Calculated properties

BEEF-vdW predicts that the RbSbO$_{2}$(001) surface (No. 15) (d$_{slab}$ = 9.3 Å) has a valence band maximum below the vacuum level of 4.55 eV.
DFT (PBEsol) predicts that a neutral Sr monovacancy in SrAl$_{2}$Se$_{2}$Te$_{2}$ (No. 66) (28-atom supercell, elemental reference states) (remark: doubtful) has a ΔE$_{f}$ of 6.01 eV.
r2SCAN meta-GGA gives a (110) slab of NiFe (roughly 10 Å in thickness, a {110} face of the cubic parent, outermost iron substituted with manganese) a workfunction of 3.92 eV.
vdW-DF-C09 gives an As substitutional on P (site 2 of 4) in In$_{5}$AlP$_{4}$Sb$_{2}$ (No. 1) (1 in every 8 substituted) (remark: doubtful: it includes the strain energy of another functional's geometry) a substitution energy of -0.04 eV.
DFT (PBEsol) gives Pd4Pt5 (I4/mmm) an elastic stiffness c33 of 314.4 GPa, an elastic stiffness c44 of 86.15 GPa, a highest zone-center phonon frequency of the computed cell of 205.9 1/cm, a Poisson's ratio from the Hill-averaged bulk and shear moduli of 0.378, a polycrystalline P-wave velocity of 4.414 km/s and an aggregate shear-wave velocity V$_{S}$ of 1.953 km/s.
r2SCAN meta-GGA predicts that the (10-10) surface of CaCdPb (P-62m) (13.3 Å film) has a DOS within ~0.2 eV of E$_{F}$ of 0.318 states/eV per atom.
DFT (PBEsol) predicts that the W$_{5}$Mo(100) surface (No. 12) (d$_{slab}$ = 9.5 Å) (remark: doubtful: this method may have relaxed the cell to another structure than the given one) has a DOS within ~0.2 eV of E$_{F}$ of 1.019 states/eV per atom.
r2SCAN+SOC gives the SrAgZn$_{2}$In(100) surface (No. 44) (d$_{slab}$ = 6.5 Å) a DOS within ~0.2 eV of E$_{F}$ of 0.476 states/eV per atom.
HSE06 hybrid DFT predicts that Na$_{3}$Ba$_{3}$As$_{2}$Bi (No. 189) has a formation energy of -0.97 eV atom⁻¹.
PBE0 predicts that Y$_{2}$CdSe$_{4}$ (No. 141) has a calculated largest gap near E$_{F}$ of 2.101 eV and a calculated energy gap between occupied and unoccupied states of 2.101 eV.
r2SCAN meta-GGA predicts that Ga substituting for Al in SrAl2P2 (P63/mmc) (1 in 12) has a length of lattice vector a of 3.902 Å, a lattice parameter c of 17.24 Å, an average of the 4 shortest interatomic distances from the doping site of 2.485 Å and a relative change in volume per atom of -0.151 %.
rev-vdW-DF2 predicts that SrRh$_{2}$O$_{6}$ (No. 162) has a DOS within ~0.4 eV of E$_{F}$ of 0.791 states/eV per atom, a spin polarisation near the Fermi level of 1.54 % and a maximum site-projected spin moment of 0.530 Bohr magnetons.
DFT-LDA predicts that Os$_{7}$Ru$_{2}$As$_{6}$ (No. 146) has a DOS within ~0.4 eV of E$_{F}$ of 0.707 states/eV per atom.
r2SCAN+rVV10 gives rhombohedral CrCl$_{3}$ a hole effective mass (harmonic mean over directions) of 2.767 mₑ and a maximum site-projected spin moment of 2.955 Bohr magnetons. Experimentally, CrCl3 (R-3) has an ordered moment of 2.86 μB (for Cr, at 5.5 K, by neutron diffraction, on a single crystal).
HSE06 hybrid DFT predicts that a Br substitutional on P in chalcopyrite-type ZnSnP$_{2}$ (25% Br-doped) has a calculated largest gap near E$_{F}$ of 0.594 eV and a calculated energy gap between occupied and unoccupied states of 0.594 eV. Experiment gives ZnSnP2 (chalcopyrite, I-42d) a band gap of 1.45 eV (300 K, direct, undoped).
v2-sregTM predicts that Pb substituting for Ga in Ba2Mg6Ga3 (P31m) (1 in 9) has a DOS within ~0.4 eV of E$_{F}$ of 0.643 states/eV per atom.